ThOSe (P4/nmm), S_Se center, site fraction 1/8; r2SCAN+rVV10; theoretical widest gap in the density of states around E_F: 1.200 eV; theoretical occupied-unoccupied gap: 1.200 eV [measured: undoped ThOSe (P4/nmm): band gap = 1.65 eV (single crystal, single-crystal optical absorption)]
SnSb2Te4, 2D form, in-plane strain ε_xx = ε_yy = +1%; HSE06 hybrid DFT; theoretical widest gap in the density of states around E_F: 0.774 eV; theoretical occupied-unoccupied gap: 0.774 eV
Ca2Mg4AsBi3 (P3m1); MS2; theoretical widest gap in the density of states around E_F: 0.776 eV; theoretical occupied-unoccupied gap: 0.776 eV
Sn2Ge2SSe3 (Pm), neutral V_Se center (site 3 of 6), supercell of 32 atoms; HSE06 hybrid DFT; theoretical widest gap in the density of states around E_F: 0.465 eV; theoretical occupied-unoccupied gap: 0.465 eV
TiZrHf2O8 (Pmm2); GGA-PBEsol; theoretical widest gap in the density of states around E_F: 3.374 eV; theoretical occupied-unoccupied gap: 3.374 eV
Mo2SeTe3 (P3m1); B3LYP; theoretical widest gap in the density of states around E_F: 1.518 eV; theoretical occupied-unoccupied gap: 1.518 eV
Al2S3 (Cc); HSE06 hybrid DFT; theoretical widest gap in the density of states around E_F: 3.905 eV; theoretical occupied-unoccupied gap: 3.905 eV [measured: Al2S3 (wurtzite): band gap = 4.1 eV (298 K)]
GaS, sheet; GGA-PBE; theoretical widest gap in the density of states around E_F: 2.707 eV; theoretical occupied-unoccupied gap: 2.707 eV